* TiOF2·2H2O [P21]: r2SCAN+rVV10 enthalpy of formation -2.02 eV per atom
* Ag18TcOI4F16 [P2/m]: r²SCAN (remark: the magnetic order is undecided) largest local moment 1.72 Bohr magnetons, saturation magnetic polarisation Js 0.05 T
* Hg2Ta2O7 [Fd-3m], neutral O vacancy: HSE06 change in net spin moment caused by a single vacancy 0.00 Bohr magnetons
* Y2CSe [P63/mmc], (20-21) facet: r²SCAN γ_surf 1.19 J/m^2
* Cs11Sb3O13 [P1]: r²SCAN density 4.26 g/cm^3, energy relative to competing phases 48 meV per atom, E_coh per atom 3.53 eV per atom
* Y3CBi [Cmmm], (100) facet: r²SCAN γ_surf 0.91 J/m^2
* Mg2IrCu3 [R-3m], (0001) facet: r²SCAN r2SCAN molecular adsorption energy of CH4 -0.10 eV
* ordered Ga0.75Al0.25N [Cmcm]: HSE06 calculated smallest direct gap 3.71 eV, density 5.22 g/cm^3, energy relative to competing phases 50 meV per atom; vs experimental value: Ga0.75Al0.25N (alloy, P63mc): band gap = 3.95 eV (film, 106 nm, 300 K, spectroscopic ellipsometry)
* ordered GeTe0.5Se0.5 [R3m]: HSEsol enthalpy of formation -0.15 eV per atom
* SrNb3F9 [P-1]: r²SCAN enthalpy of formation -3.23 eV per atom
* LaTaC2 [Pnma]: r²SCAN density 9.11 g/cm^3, energy relative to competing phases 48 meV per atom, E_coh per atom 7.22 eV per atom, DOS at EF 0.16 per eV per atom
* LiAlHf2N4 [Pc], (100) facet: r²SCAN (remark: may be polar) γ_surf 1.65 J/m^2
* RuGa2 [Fddd]: HSE06 calculated Eg 0.57 eV; vs experimental value: band gap = 0.42 eV (thermal gap)
* ScNi4Si [Cccm]: r²SCAN calculated Eg 0.00 eV
* Mg7Be15In2Te24 [P1]: HSEsol calculated band gap with SOC 0.85 eV, density 4.83 g/cm^3, energy relative to competing phases 87 meV per atom
* Fe2As [P4/nmm]: r²SCAN V/N 14.0 A^3/atom; vs experimental value: volume = 13.10 Å³/atom (diffraction)
* Ca2AuGe3 [Fmmm]: r²SCAN density 6.06 g/cm^3, energy relative to competing phases 4 meV per atom, E_coh per atom 3.87 eV per atom, DOS at EF 0.13 per eV per atom
* SrCuSb [P63/mmc]: r²SCAN modulus of rigidity 38 GPa, tensile modulus 92 GPa; vs experimental value: shear modulus = 35 GPa (polycrystal, 99% dense, 295 K, sing-around ultrasonics), Young's modulus = 85 GPa (polycrystal, 99% dense, 295 K, sing-around ultrasonics)
* CuBe2AlS4 [Pmn21]: HSE06 calculated smallest direct gap 4.18 eV
* CsCuSnS3 [P2221]: a learned potential, on slabs that it relaxed and DFT didn't area-weighted surface energy of the Wulff shape (MLIP-relaxed slabs, no DFT relaxation) 0.39 J/m^2, percentage area of the dominant form in the equilibrium habit, from slabs optimised with a machine-learned interatomic potential and not DFT 36 %, equilibrium crystal shape (ECS) flatness (slabs relaxed by ML potential, not DFT) 1.44, elongation of the Wulff construction from slabs optimized with a machine learning interatomic potential but not with DFT 1.1, sphericity Ψ of the Wulff construction from slabs optimized with a machine-learned interatomic potential and not with DFT 0.89
* BeSiB2N4 [Pmn21]: r2SCAN, averaged at 300 K, over all directions average effective mass of holes 1.00 m₀
* Ba2ScInSnO3 [P4/nmm]: r²SCAN V/N 20.8 A^3/atom
* Ti20Ga7Sn8 [C2/m]: r²SCAN (remark: the magnetic order is undecided) magnetic moment 0.19 μB/atom
* Mn3Si [P42/n], (110) surface, slab: large: learned potential, on a structure that it relaxed and DFT didn't O adsorption energy from a machine-learned potential (geometry optimized with that potential, not DFT) -0.78 eV
* chalcopyrite CdSiP2: the study of doping limits (r2SCAN, against HSE06's band edges) n-type Fermi-level pinning position below the conduction band edge -0.09 eV, EF − EV at the p-type doping limit -0.07 eV, max(n-type doping limit below CBM, p-type doping limit above VBM) -0.07 eV
* ZnAlAsTe [P-421m]: r²SCAN magnetic moment 0.00 μB/atom
* Pb4PtIr3O14 [R-3m]: r²SCAN modulus of rigidity 94 GPa, tensile modulus 240 GPa
* AgCr2F7 [C2/c]: HSE06 calculated Eg 4.25 eV
* Ga2AlP3 [Cmc21]: r²SCAN calculated Eg 1.89 eV
* LiRh5In4 [C2/m]: GGA-PBEsol magnetic moment 0.00 μB/atom
* KZr2AsS2 [P-3m1], (0001) surface: r²SCAN (remark: on (0001), next to K and S) dissociative chemisorption energy of H2 with fragments on neighbouring sites at the r²SCAN level 1.36 eV
* (AsF5)15(COF4) [Cm]: rev-vdW-DF2 V/N 15.2 A^3/atom